Simulation summary

| Crystal | Space group | System | experiment | Functional | Remark | Result |
|---|---|---|---|---|---|---|
| ordered Ga₀.₇₅Al₀.₂₅As | I4̄2m, No. 121 | - | - | PBEsol | - | lowest zone-center optical phonon frequency (negative if imaginary) 74.91 cm-1 |
| Hf2ZrS6 | C2/m | - | - | HSE06@PBE | - | theoretical VBM–CBM gap 1.67 eV |
| SnMoSe3Te | P3m1 | - | - | optB88-vdW | - | theoretical VBM–CBM gap 0.00 eV |
| Bi₃La₄Sb | Pm3̄m, No. 221 | - | - | PBE | doubtful: the k-mesh, or the interpolation on it, may be too coarse | lowest zone-center optical phonon frequency (negative if imaginary) -41.63 cm-1 |
| Cu₅LuNi₄Zn₂ | P4/mbm, No. 127 | - | - | PBE | - | highest spin magnetic moment among all atomic sites 0.000 Bohr magnetons |
| ordered Ge₀.₅Sn₀.₅I₂ | - | sheet | - | PBE+D3(BJ) | - | electron affinity (EA) 3.97 eV |
| beta-Cr2N | P-31m | - | formation enthalpy -30 kcal/mol (298.15 K) | PBE | - | enthalpy of formation -0.52 eV/atom |
| ordered PbSe₀.₅Te₀.₅ | R3̄m, No. 166 | - | - | PBEsol | - | cell volume per atom 30.7 Å^3/atom |
| Ba₅Co₂O₁₀Sb | P1, No. 1 | - | - | PBE+U | - | cell volume per atom 17.2 Å^3/atom |
| CdCoIn₄ | I4/mcm, No. 140 | - | - | PBE | - | cell volume per atom 22.0 Å^3/atom |
| PbSe₂SnTe | - | sheet | - | HSE06 | doubtful: this k-mesh is coarse for a metal | work function 6.15 eV |
| 10H-zinc sulfide | P6₃mc, No. 186 | at 3 GPa | ZnS (10-layer polytype, P63mc) at ambient pressure: volume 19.76 Å³/atom (diffraction) | r²SCAN+D3(BJ)-ATM | - | cell volume per atom 18.7 Å^3/atom |
| GeO₆SnZn₂ | R3, No. 146 | ε_biax = -0.8% in the (0001) plane | - | rigid-ion Morse (force field) | - | cell volume per atom 10.1 Å^3/atom |
| AlGa₂InSe₆ | R3, No. 146 | - | - | PBEsol | - | enthalpy of formation -0.51 eV/atom |
| AgW₂ | Fmmm, No. 69 | +1.5% uniaxial deformation along [100] | - | PET-OMAD-S (machine-learned potential) | - | cell volume per atom 16.0 Å^3/atom |
| NbVN2 | Ama2 | - | - | PBEsol | - | cell volume per atom 9.4 Å^3/atom |